CdI2-type tin(IV) selenide, ultrathin sheet, number of layers: 2 | HSE06@PBE | calculated E$_{g}$^dir 1.531 eV; vs observed: bulk SnSe2 (P-3m1): smallest direct gap = 1.62 eV (optical measurement)
corundum-type In2O3 in R-3c, (0001) surface, 9.7 Å film | GGA-PBE | electron affinity (EA) 5.27 eV; vs observed: In2O3 (Ia-3): electron affinity = 4.45 eV
CoAuCuIn in No. 216 | LDA | mean atomic volume 14.1 Å³/atom
Nb$_{2}$CN (010) surface in No. 59, d$_{slab}$ = 6.6 Å | r2SCAN+rVV10 | calculated electronic band gap 0.00 eV
Mo$_{3}$Ni$_{2}$ in No. 12 | GGA-PBEsol | electronic density of states near the Fermi level (within about 0.4 eV) 0.658 states/eV per atom
CSi$_{3}$ in No. 115, neutral Si vacancy (V$_\text{Si}$) (next to 2 C), 32 atoms/cell | GGA-PBEsol | electronic density of states near the Fermi level (within about 0.4 eV) 0.204 states/eV per atom
tetragonal WSi2 in I4/mmm, Al substituting for Si, 1 in 18 | r²SCAN (remark: doubtful: it includes the strain energy of another functional's geometry) | ΔE$_{sub}$ 0.02 eV
Sn$_{2}$SiGe in No. 115 | PET-MAD-S 1.6 (machine-learned potential) | mean atomic volume 28.2 Å³/atom
Ni$_{2}$GeSi (100) surface in No. 4, d$_{slab}$ = 4.6 Å | r²SCAN | work function Φ 4.67 eV
L12 HfRh$_{3}$ | rev-vdW-DF2 | electronic density of states near the Fermi level (within about 0.2 eV) 0.898 states/eV per atom | mean Fermi speed 4.277 10⁵ m/s
oP10-iron tetraboride (010) surface, d$_{slab}$ = 10.5 Å | GGA-PBEsol (remark: doubtful) | electronic density of states near the Fermi level (within about 0.2 eV) 0.259 states/eV per atom
Co$_{3}$Pt$_{5}$GeSi$_{7}$ in No. 6, Si-site Al (Al$_\text{Si}$) (site 5 of 7), 14.3% Al doping | r²SCAN | a-axis length 8.034 Å | unit-cell edge length b 3.496 Å | lattice parameter c 8.045 Å | mean dopant-site bond length (CN = 8) 2.558 Å | change in average atomic volume 1.017 %